DFT results

We ran the RPA on the volume (on PBEsol's orbitals) on Mg<sub>2</sub>NCl [P3m1] and found that its volume in the random-phase approximation is 14.20 Å3/atom.
When AlGaNi<sub>6</sub> [P4/mmm] is calculated with r²SCAN, the net spin moment is 0.23 μB/atom.
Experiment gives CoFeO5P (Pnma) a volume of 10.90 Å³/atom (diffraction). When CoFeO<sub>5</sub>P [C2/c] is calculated with HSE06, the atomic volume is 11.0 Å3/atom.
When V<sub>2</sub>FeBaNa<sub>2</sub>O<sub>8</sub> [P-3m1] is calculated with r²SCAN+U (remark: the magnetic order is undecided), the net spin moment is 0.29 μB/atom.
We ran PBE on Cu<sub>2</sub>BaP<sub>4</sub> [I4/mmm] and found that its atomic volume is 19.3 Å3/atom.
When BiCs [P2<sub>1</sub>/c] is calculated with PBE, the atomic volume is 53.1 Å3/atom.
We ran r²SCAN on AlOHF<sub>2</sub> [Cc] and found that its bulk modulus is 67 GPa.
When SnPtZr [P6<sub>3</sub>mc] is calculated with PBE, the atomic volume is 20.8 Å3/atom.
We ran r²SCAN on ScYSi<sub>3</sub> [Cmcm] and found that its mass density is 3.90 g/cm³, its ΔE vs. competing phases is 41 meV per atom, its atomization energy per atom is 5.12 eV atom⁻¹ and its DOS at the Fermi level is 0.39 per eV per atom.
We ran r²SCAN+rVV10 on MnAgF3 [Pnma] and found that its formation energy from the elements is -2.22 eV atom⁻¹.
Experiment gives CrO3 (Ama2) a volume of 14.71 Å³/atom (diffraction) and a formation enthalpy of -578 kJ/mol (298 K). We ran LDA on CrO<sub>3</sub> [Ama2] (compare: mixture) and found that its V<sub>LDA</sub> is 13.08 Å3/atom and its LDA formation energy is -1.806 eV atom⁻¹.
When Mn<sub>2</sub>Y<sub>3</sub>Li<sub>2</sub>Te<sub>8</sub> [P-3m1] is calculated with PBE, the net spin moment is 0.60 μB/atom.
We ran r²SCAN+U on Ni2GaOF5 [I41md] and found that its net spin moment is 0.00 μB/atom.
We ran r²SCAN on ZrIrP [P63mc] and found that its atomic volume is 16.8 Å3/atom.
Experiment gives Ag3PO4 (P-43n) a density of 6.37 g/cm³. We ran LDA on Ag<sub>3</sub>PO<sub>4</sub> [Cm] and found that its mass density is 6.67 g/cm³ and its DOS at the Fermi level is 0.02 per eV per atom.
We ran PBE on PdK<sub>2</sub>O<sub>3</sub> [C2/m] and found that its formation energy from the elements is -0.88 eV atom⁻¹.
We ran r²SCAN on PdNi [P4/nmm] and found that its formation energy from the elements is 0.03 eV atom⁻¹.
We ran r²SCAN on Fe<sub>2</sub>MgS<sub>4</sub> [R3m] and found that its formation energy from the elements is -0.76 eV atom⁻¹.
When zinc-blende InSb [F-43m] is calculated with mBJ, the calculated difference between the lowest direct gap and the fundamental band gap in mBJ is 0.00 eV.
We ran PBEsol on NbTaS<sub>2</sub>Cl<sub>6</sub> [P-1] (compare: mixture) and found that its E<sub>g</sub> (PBEsol) is 1.60 eV.
We ran r²SCAN on CsIrS2 [P63/mmc] and found that its formation energy from the elements is -0.80 eV atom⁻¹.
When MoCrO<sub>4</sub> [Pnc2] is calculated with r²SCAN, the maximum local magnetic moment is 2.43 μ_B, the magnetisation μ<sub>0M</sub> is 0.74 T, the abs(P(E<sub>F</sub>)) is 100 % and the min(E<sub>non</sub>-FM) − E<sub>FM</sub> is 13.4 meV per magnetic atom.
When PdCdCs<sub>2</sub>Cl<sub>6</sub> [Fm-3m] is calculated with r²SCAN, the net spin moment is 0.00 μB/atom.
When MnBa<sub>2</sub>TeO<sub>6</sub> [Fm-3m] (transition: Néel) is calculated with r²SCAN, the ΔE (magnetically ordered → spin-disordered) is 6 meV per spin, the fraction of the local moment magnitude retained in the spin-disordered state is 100 % and the pressure change on spin disordering is 0.0 GPa.